Computed values

DFT-PBEsol predicts that a (110)-oriented surface of tetragonal SrCaPCl (No. 123) (15.2 Å thick layer) has an ionization potential (IP) of 3.32 eV. DFT (LDA) gives a 2D sheet of orthorhombic Ge2SSe (No. 26) (4 ML) (remark: doubtful) an ionization potential (IP) of 4.55 eV. When Ge2SSe (alloy, Pnma) is measured, the ionisation energy is 5.6 eV (XPS). HSE06@PBE predicts that a (110)-oriented surface of orthorhombic GaAlP2 (No. 26) (10.0 Å thick layer) has an ionization potential (IP) of 5.93 eV. DFT-r2SCAN predicts that a sheet of InTaS2Se2 (Pm) (2 layers) (remark: doubtful) has an ionization potential (IP) of 5.87 eV. PBE+D3(BJ) gives a 2D sheet of monoclinic BiSb3Te6 (No. 8) (1L) an ionization potential (IP) of 5.02 eV. DFT-PBE gives the (0001) surface of 4H-Ge (P63/mmc) (13.1 Å film, hydrogen-capped) an ionization potential (IP) of 4.21 eV. DFT-PBEsol predicts that a (100)-oriented surface of orthorhombic Ba5P4 (No. 62) (8.3 Å thick layer) has an ionization potential (IP) of 2.15 eV. PBE+D3(BJ) predicts that a sheet of Sb2SeTe2 (R3m) (1 layer) (remark: doubtful) has an ionization potential (IP) of 5.42 eV.